Simulation summary

[BLYP] HgZn5Se3Te3 in P3m1: calculated widest gap in the density of states around EF = 0.212 eV, calculated gap between the highest occupied and lowest unoccupied levels = 0.212 eV
[HSE06] monoclinic BaAgI3 in C2/m, neutral V_I (next to 2 Ag), simulation box of 30 atoms: calculated widest gap in the density of states around EF = 2.755 eV, calculated gap between the highest occupied and lowest unoccupied levels = 0.209 eV, maximum local spin moment = 0.115 μ_B
[HSE06] rhombohedral Ca2Rh3AgO8 in R3m, neutral V_O (next to 1 Ca, 3 O and 3 Rh), simulation box of 56 atoms: calculated widest gap in the density of states around EF = 1.165 eV, calculated gap between the highest occupied and lowest unoccupied levels = 0.481 eV
[DD-PBE0] monoclinic TiSi7C8 in Cm, neutral Ti_i, simulation box of 64 atoms: calculated widest gap in the density of states around EF = 1.572 eV, calculated gap between the highest occupied and lowest unoccupied levels = 0.661 eV
[r2SCAN+D3(BJ)+SOC] orthorhombic MgGeN2 in Pna21, Ti substituting for Ge, 1 in 8: calculated widest gap in the density of states around EF = 3.618 eV, calculated gap between the highest occupied and lowest unoccupied levels = 3.618 eV [observed: MgGeN2 (Pna21): band gap 4.28 eV (film, optical transmittance)]
[DSH] tetragonal Ag2HgO4 in I41/a, Cd_Ag, 1 out of 8 (remark: doubtful): calculated widest gap in the density of states around EF = 1.489 eV, calculated gap between the highest occupied and lowest unoccupied levels = 1.489 eV
[LDA] monoclinic Cs2CaCd2O4 in C2/m, N_O (6-fold site), 1 out of 12 (remark: doubtful): calculated widest gap in the density of states around EF = 0.367 eV
[HSE06] hexagonal cesium arsenide in P63cm, neutral V_Cs (next to 3 As and 9 Cs), simulation box of 24 atoms: calculated widest gap in the density of states around EF = 0.566 eV, calculated gap between the highest occupied and lowest unoccupied levels = 0.000 eV
[DD-r2SCANH] tetragonal RbMnCl2Br in I4/mcm, neutral V_Mn, simulation box of 40 atoms: calculated widest gap in the density of states around EF = 2.720 eV, total magnetization of the cell = 3 μ_B, maximum local spin moment = 4.576 μ_B
[PBE0] rhombohedral In7Te10 in R32, Mo_In (site 1 of 3), 1 out of 14 (remark: doubtful: a missing or small moment may come from starting with too little spin, or none): calculated widest gap in the density of states around EF = 1.789 eV, calculated gap between the highest occupied and lowest unoccupied levels = 1.789 eV, total magnetization of the cell = 1 μ_B, maximum local spin moment = 0.927 μ_B
[HSE06] Na2BSO4F3 in P-1, N substituting for O (site 2 of 4), 12.5% N: calculated widest gap in the density of states around EF = 3.765 eV, calculated gap between the highest occupied and lowest unoccupied levels = 3.116 eV, total magnetization of the cell = 1 μ_B, maximum local spin moment = 0.527 μ_B
[HSE06] BaSrAl4O8 in Imm2: calculated widest gap in the density of states around EF = 6.143 eV, calculated gap between the highest occupied and lowest unoccupied levels = 6.143 eV
[WC] Ga5Al3P5As3 in Pm: calculated widest gap in the density of states around EF = 0.431 eV, calculated gap between the highest occupied and lowest unoccupied levels = 0.431 eV
[PBEsol] triclinic MgAuF5 in P-1, neutral V_F (site 1 of 3), simulation box of 28 atoms: calculated widest gap in the density of states around EF = 1.801 eV, calculated gap between the highest occupied and lowest unoccupied levels = 0.108 eV
[HSE06] CdSiP2 in I-42d, Pb substituting for Si, 1 in 8: calculated widest gap in the density of states around EF = 1.978 eV, calculated gap between the highest occupied and lowest unoccupied levels = 1.978 eV [observed: undoped CdSiP2 (chalcopyrite, I-42d): band gap 2.2 eV (298 K)]
[PBEsol] rhombohedral K3B6O10Br in R3m, Na_K, 1 out of 6: calculated widest gap in the density of states around EF = 5.107 eV, calculated gap between the highest occupied and lowest unoccupied levels = 5.107 eV